{"compound": "FeRu3Si4", "space_group": "Im-3m", "method": "DFT-PBEsol", "bulk modulus B [GPa]": 271}
{"compound": "RbLi2As", "space_group": "#225", "method": "vdW-DF3-opt1", "directional harmonic mean hole mass ⟨1/m_h*⟩⁻¹ [mₑ]": 0.253}
{"compound": "K2Ba2BiSb", "space_group": "#115", "system": "2/2 superlattice", "method": "DFT (r2SCAN)", "cell volume per atom [Å^3/atom]": 47.8}
{"compound": "SrAg2PbS4", "space_group": "I-42m", "system": "+1.5% uniaxial strain along [100], other dimensions held", "method": "DFT (r2SCAN)", "average nearest-neighbour interatomic distance [Å]": 2.621, "d_min(S–first shell) [Å]": 2.505, "longest S–neighbour distance in the first coordination sphere [Å]": 2.510}
{"compound": "Cu2AgC3N3S3", "space_group": "Cm", "method": "PET-OMAD-S (machine-learned potential)", "bulk modulus B [GPa]": 45}
{"compound": "B-tantalum(V) oxide", "method": "DFT (r2SCAN)", "length of lattice vector a [Å]": 12.82, "unit-cell edge length b [Å]": 4.867, "c [Å]": 5.534, "crystal density [g/cm³]": 8.753, "average nearest-neighbour interatomic distance [Å]": 1.890, "cell angle beta (conventional cell) [degrees]": 103.8, "measured": "a = 12.785, b = 4.854, c = 5.528 Å (X-ray powder diffraction, on the paper's own axes); Ta2O5 (α (tetragonal)): density 8.37 g/cm³ (296 K)"}
{"compound": "Ga5AlNP5", "space_group": "#8", "method": "DFT-PBEsol", "cell volume per atom [Å^3/atom]": 18.6}
{"compound": "CaRu2Ga3", "space_group": "P6/mmm", "method": "DFT-PBEsol", "electronic density of states near the Fermi level (within about 0.2 eV) [states/eV per atom]": 0.871, "isotropic shear modulus μ (Hill approximation) [GPa]": 48.99, "VRH-averaged elastic modulus E [GPa]": 129.4, "C11 [GPa]": 153.1, "C12 [GPa]": 68.37, "C13 [GPa]": 116.0}
{"compound": "In2Ga2N3Sb", "space_group": "#38", "method": "DFT-PBEsol", "formation energy per atom [eV/atom]": 0.13}
{"compound": "ZrRhPt", "space_group": "#194", "system": "fixed TiRhPt cell", "method": "DFT-PBEsol", "ρλ figure of merit for c-axis transport [10⁻¹⁶ Ω m²]": 9.673}
{"compound": "Rb3ScCl6", "space_group": "#148", "method": "DFT-PBEsol", "direction-averaged optical dielectric constant": 2.647, "polarization-averaged long-wavelength refractive index": 1.627, "birefringence Δn (n_e − n_o)": 0.014}
{"compound": "K2PdF3Br", "space_group": "Amm2", "method": "DFT-PBEsol", "cell volume per atom [Å^3/atom]": 20.0}